DFT results

We ran r²SCAN on BeZn3Te4 (space group P-4m2) and found that its energy of formation is -0.53 eV per atom.

When Hf2TiCrN4 (space group Imma) (Imma ordered phase, 46% dissimilar pairs) is calculated with HSE, the largest spin moment on one atom is 2.554 μB.

We ran r²SCAN on A15 Mo3Si (uniaxially strained by -4.5% along [001], zero transverse strain) and found that its mean distance to the nearest neighbour is 2.463 Å, its shortest distance from Mo to its first shell of neighbours is 2.335 Å and its longest distance from Mo to its first shell of neighbours is 2.972 Å.

When NaP3O4Br2 (space group Amm2) is calculated with r²SCAN, the energy of formation is -1.01 eV per atom.

When ilmenite-type ZnTiO3 (space group R-3) ((0001) in-plane biaxial strain of +1%) is calculated with MACE-MPA-0 (machine-learned potential), the energy relative to the unstrained cell is 2.480 meV/atom and the mean in-plane stress, positive in tension is 3.670 GPa.

When HfCoGe (space group Pnma) ((010) in-plane biaxial strain of +3%) is calculated with PET-OMat-S (machine-learned potential), the volume is 15.6 Å³ per atom.

We ran vdW-DF2 on Li2MgI4 (space group Cmmm) and found that its volume is 32.3 Å³ per atom.

We ran HSE on NaLiBeGeSe4 (space group I-4) (-1% uniaxial deformation along [001]) and found that its lattice constant a is 6.234 Å, its lattice constant c is 9.481 Å, its density is 3.852 g/cm³, its mean distance to the nearest neighbour is 2.385 Å, its shortest distance from Se to its first shell of neighbours is 2.248 Å and its longest distance from Se to its first shell of neighbours is 2.833 Å.

When K3Mg2F7 (space group I4/mmm) ((001) in-plane biaxial strain of -1%) is calculated with PET-OMAD-S (machine-learned potential), the volume is 13.7 Å³ per atom.

We ran MACE-MPA-0 (machine-learned potential) on BaPb3O4 (space group Cmmm) and found that its energy of formation is -1.45 eV per atom.

We ran OFR2 on ZnSiSe (space group P3m1) and found that its density of states within about 0.2 eV of the Fermi level is 0.311 states/eV per atom and its mean Fermi velocity is 8.660 10⁵ m/s.

We ran HSE12s on ErLa2O4Cl (space group P4/mmm) (remark: not the ground state) and found that its net moment is 0.38 μB per atom.

We ran GGA-PBEsol on Ta2In (space group I4/mmm) and found that its bulk modulus is 158 GPa.

When Ga3Al3N4Sb2 (space group P3m1) is calculated with DFT-LDA, the density of states within about 0.4 eV of the Fermi level is 0.200 states/eV per atom.

When CdGd3O (space group R-3m) (-1% uniaxial deformation along [0001]) is calculated with HSE, the calculated band gap is 0.00 eV.

We ran HSE on MnFeCo3Ni3 (space group C2/m) and found that its density of states within about 0.4 eV of the Fermi level is 0.236 states/eV per atom, its spin polarisation near the Fermi level is -15.04 % and its largest spin moment on one atom is 3.757 μB.

When MoWCo4Ni2 (space group Cmmm) ((010) in-plane biaxial strain of -2.4%) is calculated with EAM (force field) (remark: doubtful: it relaxed to a cell whose proportions differ from the given one's by over 8%), the energy relative to the unstrained cell is 9.215 meV/atom and the mean in-plane stress, positive in tension is -5.777 GPa.

We ran r²SCAN+D3(BJ) on L12 TaIr3 and found that its volume is 14.7 Å³ per atom. Measurements on it find a volume of 14.67 Å³/atom (diffraction).

When Fe2Co2Si (space group R-3m) (with the lattice vectors of Fe2Co2Al) is calculated with DFT-LDA, the density of states within about 0.2 eV of the Fermi level is 0.755 states/eV per atom, the spin polarisation near the Fermi level is -27.66 %, the largest spin moment on one atom is 2.241 μB, the magnetocrystalline anisotropy (positive for an easy axis) is 0.077 meV/atom, the magnetocrystalline anisotropy per volume (positive for an easy axis) is 1.149 MJ/m³ and the orbital moment of the most magnetic element is 0.049 μB.

We ran r²SCAN+D3(BJ) on Hf4ZrS9Te (space group P3m1) (-1% biaxial strain in the (0001) plane) and found that its volume is 22.7 Å³ per atom.

When Nb2AlMo (space group Fm-3m) is calculated with MS1, the volume is 16.7 Å³ per atom.

We ran r²SCAN+rVV10 on V7Cu (space group I4/mmm) and found that its density of states within about 0.2 eV of the Fermi level is 1.123 states/eV per atom.

When Ni4GaSn2Sb (space group I4/mmm) is calculated with HISS (remark: doubtful: the k-mesh, or the interpolation on it, may be too coarse), the density of states within about 0.2 eV of the Fermi level is 0.453 states/eV per atom.

When FeCo3Si2 (space group C2/m) (at 2.5 GPa) is calculated with PBEsol+DMFT, the largest lasting moment of a d shell in the paramagnet is 2.161 μB and the largest instantaneous moment of a d shell is 2.465 μB.

When TaNbCo4Mo2 (space group P-4m2) ((001) in-plane biaxial strain of +1%) is calculated with r²SCAN, the lattice constant a is 4.269 Å, the lattice constant c is 5.891 Å, the density is 10.85 g/cm³, the mean distance to the nearest neighbour is 2.585 Å, the shortest distance from Ta to its first shell of neighbours is 2.587 Å and the longest distance from Ta to its first shell of neighbours is 2.603 Å.

When CsGdS2 (space group P6_3/mmc) is calculated with PBEsol+SOC, the net moment is 1.74 μB per atom.

When Cu2TiS2Te (space group Imm2) is calculated with GGA-PBEsol (remark: doubtful: the gap is so narrow that the bands may be inverted), the mean electron mass is 3.75 electron masses.

When Mo2SSe3 (space group Pmn2_1) is calculated with GFN1-xTB (tight binding) (remark: doubtful: it relaxed to a cell whose proportions differ from the given one's by over 8%), the energy relative to the P21/m order is -7.044 meV/atom.

When KMgCuTe2 (space group P2/c) is calculated with HLE16, the hole mass (harmonic mean over directions) is 1.383 m_e.

When Zn3SeTe2 (space group C222) is calculated with HLE17, the hole mass (harmonic mean over directions) is 0.417 m_e.

When In4GaN4As (space group I-4m2) is calculated with PET-MAD-S 1.6 (machine-learned potential), the energy of formation is -0.13 eV per atom.

When HgSe (space group P6_3/mmc) is calculated with GGA-PBEsol, the density of states within about 0.2 eV of the Fermi level is 0.406 states/eV per atom and the mean Fermi velocity is 2.568 10⁵ m/s.